First-principles data

## Sr4Mg3, (110) film, about 9 Å thick
SG4 results
work function Φ: 2.69 eV

## LuNbO4 (I41/amd, tetragonal)
HSE06 results
strong-absorption edge at α = 10 × 10⁴ cm⁻¹: 6.655 eV
reflectance R at λ = 589 nm: 10.32 %
n at 589 nm: 1.947
imaginary part of the refractive index at 589 nm: 0.000
n at 193 nm: 2.603
imaginary part of the refractive index at 193 nm: 0.094

## Cd4ZnSeTe4 (I-4m2, tetragonal)
HSE06 results
a: 4.522 Å
lattice parameter c: 32.01 Å

## Ti10ON (P-1)
PBEsol results
formation enthalpy: -0.86 eV atom⁻¹

## MnGaAl (Amm2, orthorhombic), Zn on the Al site (Zn(Al)) (site 1 of 2), substituted fraction x = 1/12
PBEsol+DMFT results
largest persistent d-electron local moment in the paramagnet: 1.298 Bohr magnetons
max. d-shell μ_inst: 2.271 Bohr magnetons

## BiSb5Se9 (P31m, trigonal)
N12 results
remark: doubtful: it includes the strain energy of another functional's geometry
formation enthalpy: -0.26 eV atom⁻¹

## Ca2IrCuN (P4/mmm, tetragonal), neutral B interstitial defect (B(i)), 30 atoms per supercell, pure elements as reference
PET-OMat-S (machine-learned potential) results
formation energy: 0.99 eV

## Sn2Se3(010) (Pnma, orthorhombic), d_slab = 6.0 Å
PBEsol results
remark: doubtful: the cells may differ in a second way, such as a distortion that only some of them made, so their differences needn't come from the stated change
computed Eg: 1.16 eV

## Ba2In2O5 (P4/mmm, tetragonal)
TASK results
computed widest DOS gap near the Fermi level EF: 1.431 eV
computed E_gap (HOMO-LUMO): 1.431 eV
expt.: Ba2In2O5 (Ima2): optical gap 2.94 eV (at an unstated temperature, by diffuse reflectance spectroscopy, on a polycrystal)

## Y2Sc2AlN5 (C2/m)
PBEsol results
V/N: 11.9 A^3/atom

## WMo3Se4Te4 (Cm, monoclinic), two-dimensional crystal, 1L
HSE06+D3 results
remark: doubtful
CBM depth below vacuum: 3.99 eV

## Zr3RuO, thin (110)-oriented layer, slab thickness of about 9 Å, surface indexed in the ordered cell
LDA results
near-Fermi-level density of states (DOS, window half-width ≈ 0.2 eV): 0.779 states/eV per atom

## W5S7Se3 (Cm, monoclinic), two-dimensional crystal, 1L
r2SCAN+D3(BJ)-ATM+SOC results
remark: doubtful
ionization potential (IP): 5.38 eV

## Ti2VSn, thin (110)-oriented layer, slab thickness of about 12 Å, indexed in the ordered cell, Sn atoms nearest the surface replaced with Si
BEEF-vdW results
near-EF spin polarization: -14.26 %
largest atomic spin magnetic moment: 1.431 Bohr magnetons

## LaFeCoB2(100) (I-4m2, tetragonal), d_slab = 7.3 Å
r²SCAN results
near-Fermi-level density of states (DOS, window half-width ≈ 0.2 eV): 0.554 states/eV per atom

## ScPd5Al4 (P4/mmm)
r²SCAN results
near-Fermi-level density of states (DOS, window half-width ≈ 0.4 eV): 0.410 states/eV per atom

## SnWMoS6, two-dimensional crystal
HSE06 results
computed widest DOS gap near the Fermi level EF: 0.984 eV
computed E_gap (HOMO-LUMO): 0.984 eV

## YFe6Ga6 (Immm), neutral Fe vacancy (site 2 of 2), 26-atom cell
HSE06 results
near-Fermi-level density of states (DOS, window half-width ≈ 0.4 eV): 0.352 states/eV per atom
near-EF spin polarization: -15.30 %
total magnetic moment per cell: 28.77 Bohr magnetons
largest atomic spin magnetic moment: 2.968 Bohr magnetons

## Lu2ZrTiO7 (Imma, orthorhombic)
PBEsol results
strong-absorption edge at α = 10 × 10⁴ cm⁻¹: 3.286 eV
reflectance R at λ = 589 nm: 17.59 %
n at 589 nm: 2.445
imaginary part of the refractive index at 589 nm: 0.000
n at 193 nm: 2.731
imaginary part of the refractive index at 193 nm: 1.038

## Hf4GeC2P(11-20) (P-6m2, hexagonal), d_slab = 8.3 Å
HSE06 results
computed Eg: 0.00 eV

## Nb5Ru6Pd (Immm), (001) surface, 6.4 Å film
HSE06 results
computed Eg: 0.00 eV

## Sr2AlGeAs(100) (P21/m, monoclinic), d_slab = 14.6 Å
LAK results
remark: doubtful: it includes the strain energy of another functional's geometry
surface energy per unit area: 0.35 J m-2

## orthorhombic Ti3Sn(110), d_slab = 5.0 Å
HSEsol results
computed Eg: 0.00 eV

## alpha-NiMoO4, Pd on the Ni site (Pd(Ni)) (site 2 of 2), substituted fraction x = 1/4
r2SCAN+rVV10 results
total magnetic moment per cell: 8 Bohr magnetons
largest atomic spin magnetic moment: 1.668 Bohr magnetons